Computed values

KRbCrF6 (F-43m)
functional: MACE-MPA-0 (machine-learned potential)
Voigt–Reuss–Hill shear modulus: 11.70 GPa
Hill-averaged Young's modulus: 28.90 GPa
Γ-point frequency of the computational cell's topmost phonon branch: 538.2 cm⁻¹
formation energy referenced to the Fm-3m phases of Rb2CrF6 and K2CrF6: 3.162 meV/atom
Poisson's ratio (Voigt–Reuss–Hill average): 0.235
longitudinal sound velocity v_l (polycrystalline): 3.442 km/s

cubic TiSrO3 (Pm-3m)
functional: LDA
Voigt–Reuss–Hill shear modulus: 125.5 GPa
Hill-averaged Young's modulus: 312.3 GPa
elastic tensor component C11: 386.2 GPa
elastic tensor component C12: 112.5 GPa
elastic tensor component C44: 118.4 GPa
expt.: shear modulus = 117 GPa (perovskite, isotropic aggregate), Young's modulus = 285 GPa, C11 = 315.6 GPa (cubic, single crystal, 298 K), C12 = 100.64 GPa (cubic, single crystal, 298 K), C44 = 123.6 GPa (cubic, single crystal)

Al3GaAs4 (Pm-3m)
functional: GFN1-xTB (tight binding)
Voigt–Reuss–Hill shear modulus: 30.37 GPa
Hill-averaged Young's modulus: 81.36 GPa
formation energy referenced to the Fm-3m phases of AlAs and GaAs: -9.183 meV/atom

MoSi3C4 (P3m1)
functional: PET-OMAD-S (machine-learned potential)
Voigt–Reuss–Hill shear modulus: 113.7 GPa
Hill-averaged Young's modulus: 289.6 GPa
elastic tensor component C11: 383.2 GPa
elastic tensor component C12: 127.4 GPa
elastic tensor component C13: 107.7 GPa
elastic tensor component C33: 472.6 GPa

Ca2TiMn2O8 (C2/m)
functional: PET-OMat-S+D3(BJ) (machine-learned potential)
Voigt–Reuss–Hill shear modulus: 57.64 GPa
Hill-averaged Young's modulus: 150.8 GPa
Γ-point frequency of the computational cell's topmost phonon branch: 674.4 cm⁻¹
formation energy referenced to the C2/m phases of Ca2Mn3O8 and Ca2Ti3O8: 26.18 meV/atom
Poisson's ratio (Voigt–Reuss–Hill average): 0.308
longitudinal sound velocity v_l (polycrystalline): 7.307 km/s

orthorhombic AlGaIn2P4 (Pmm2)
functional: PET-OMat-S (machine-learned potential)
Voigt–Reuss–Hill shear modulus: 37.47 GPa
Hill-averaged Young's modulus: 95.21 GPa
Poisson's ratio (Voigt–Reuss–Hill average): 0.270
empirically estimated Vickers hardness: 5.659 GPa
longitudinal sound velocity v_l (polycrystalline): 5.471 km/s
polycrystalline transverse sound velocity: 3.069 km/s

monoclinic GaScAl2O6 (Cm)
functional: SevenNet-l3i5 (machine-learned potential)
Voigt–Reuss–Hill shear modulus: 42.60 GPa
Hill-averaged Young's modulus: 116.7 GPa
Γ-point frequency of the computational cell's topmost phonon branch: 775.1 cm⁻¹
Poisson's ratio (Voigt–Reuss–Hill average): 0.369
longitudinal sound velocity v_l (polycrystalline): 6.934 km/s
polycrystalline transverse sound velocity: 3.157 km/s

Sc2Ga3AlN6 (P3m1)
functional: PET-MAD-S 1.6 (machine-learned potential)
Voigt–Reuss–Hill shear modulus: 138.6 GPa
Hill-averaged Young's modulus: 348.1 GPa
elastic tensor component C11: 472.4 GPa
elastic tensor component C12: 147.8 GPa
elastic tensor component C13: 97.08 GPa
elastic tensor component C33: 511.8 GPa